Simulation summary

Mg2PdAg (P4/mmm) | r²SCAN | volume: 17 Å³/atom
Cs₃VSe₄ (I4̄3m) | r²SCAN | volume: 40 Å³/atom
Lu₂Mo₄O₁₅ (P2₁/c) | r²SCAN | volume: 15 Å³/atom
CuCd2GaTe4 (I-42m) | HSE06+D3 | volume: 30 Å³/atom
PdW₂₃N₄₈ (C222) | r²SCAN | volume: 21 Å³/atom
Fe₂Co₅Ge (Pbam) | r²SCAN | volume: 11 Å³/atom
SrLaFeSnO6 (Pc) | r2SCAN+U | volume: 13 Å³/atom
In₂GeSe₄ (C2/m) | HSE06+D3 | volume: 24 Å³/atom
BaAlBO₄ (R3) | r²SCAN | volume: 14 Å³/atom
HoFeSi₃ (I4mm) | r²SCAN | volume: 15 Å³/atom
Ba₂W₂N₅ (C2/m) | r²SCAN | volume: 17 Å³/atom
LiSc₂O₃ (Cmmm) | r2SCAN+rVV10 | volume: 10 Å³/atom
K2Mg3SnP4 (C222) | HSE | volume: 26 Å³/atom
SmCrTeO₆ (P3̄1c) | r2SCAN+U+rVV10 | volume: 13 Å³/atom
CeZrIn₆ (P4/mmm) | r2SCAN+rVV10 | volume: 24 Å³/atom
Ti₃Si (P4₂/n), treated as non-magnetic | r²SCAN | volume: 16 Å³/atom
MgAl₁₀O₁₆ (R3m) | r²SCAN | volume: 9 Å³/atom
AlAsSe₃ (Cmc2₁) | r2SCAN+rVV10 | volume: 25 Å³/atom
ZnAs₂ (zinc diarsenide) (P4₃2₁2) | HSE | volume: 24 Å³/atom [measured: ZnAs2 (P21/c): volume = 23.29 Å³/atom (diffraction)]
CdAlSbS (I2₁2₁2₁) | HSE | volume: 27 Å³/atom
CdIn2GeN4 (Pmn21) | r²SCAN | volume: 14 Å³/atom
Ti₃Pd₅ (P4/mmm) | GGA-PBEsol | volume: 15 Å³/atom
ScTi₄N₅ (Immm) | r²SCAN | volume: 10 Å³/atom
Dy₂Co₂In (Cmmm) | r²SCAN | volume: 21 Å³/atom